Simulation summary

* SnGeS2 in R3m: optB86b-vdW calculated E_gap 0.25 eV
* CsMn2AsS in I4mm: r2SCAN calculated E_gap 0.92 eV
* wurtz-stannite Li2CdSiS4: DD-r²SCANH with spin-orbit coupling calculated E_gap 4.70 eV [experimental value: band gap 3.76 eV]
* MgNi3B2 in P6_222: PBE calculated E_gap 0.00 eV
* CsAlTe2 in I4/mcm: r2SCAN calculated E_gap 2.39 eV
* α-copper(II) iodate: HSE06 calculated E_gap 3.48 eV
* BPS4 in I222: HSE06 calculated E_gap 3.27 eV [experimental value: BPS4 (alloy, Ibam): band gap 3.3 eV (UV-vis-NIR spectroscopy)]
* β-indium monoselenide in P6_3/mmc: HSE06 calculated E_gap 1.07 eV [experimental value: band gap 1.34 eV (single crystal, 17 K, optical absorption edge)]
* Li2MgGeS4 in Pmn21: HSE06 calculated E_gap 3.86 eV
* Tl2GeTe3 in C2/m: HSEsol calculated E_gap 0.61 eV
* RbBe2F5 in P321: HSE06 calculated E_gap 9.49 eV
* Li2Hg3S4 in C2/m: HSE06 calculated E_gap 1.59 eV